First-principles data

CrB2 (R-3m, no. 166) by r²SCAN → minimum optical phonon frequency ω_min at the Γ point (imaginary modes negative) 277.0 cm-1
InGaAl2P2Sb2 (P2, no. 3), +2.4% biaxial strain in the (001) plane, other dimensions held by r²SCAN (remark: without LO-TO splitting) → ω_max(Γ) 352 cm-1
In2GaAsBi2 (Cm, no. 8) by r²SCAN → volume per atom 26.5 Å³/atom
Rb2LiYI6 (Fm-3m, no. 225) by r²SCAN → volume per atom 42.5 Å³/atom
InGa5Sb6 (P3m1, no. 156) by r2SCAN+D3(BJ) (remark: doubtful: the gap is so narrow that the bands may be crossed or inverted) → calculated lowest direct bandgap 0.131 eV
ScTaO4 (C2/c, no. 15), -3.6% biaxial strain in the (001) plane by PET-OMat-S+D3(BJ) (machine-learned potential) → energy relative to the unstrained structure 23.82 meV per atom, average in-plane stress (σxx + σyy)/2 (tensile > 0) -10.02 GPa
MgZnO2 (P-4m2) by HSE06 → calculated lowest direct bandgap 3.683 eV; vs experiment: MgZnO2 (alloy, P63mc): band gap 4.5 eV (film)
Ta2MoIr (P4/mmm, no. 123) by r²SCAN → E_form -0.42 eV atom⁻¹
Cs3AuO (Pm-3m) by r²SCAN → volume per atom 39.3 Å³/atom; vs experiment: Cs3AuO (P63/mmc): volume 37.49 Å³/atom (diffraction)
FrRbLuInI6 (F-43m, no. 216) by GGA-PBEsol → volume per atom 47.0 Å³/atom
ZnAlSbS (R3m, no. 160) by PET-OMat-S (machine-learned potential) → minimum optical phonon frequency ω_min at the Γ point (imaginary modes negative) 53.17 cm-1
In5GaN2Bi4 (C2, no. 5) by r2SCAN+SOC (remark: doubtful) → electronic density of states near the Fermi level (within about 0.4 eV) 0.379 states/eV per atom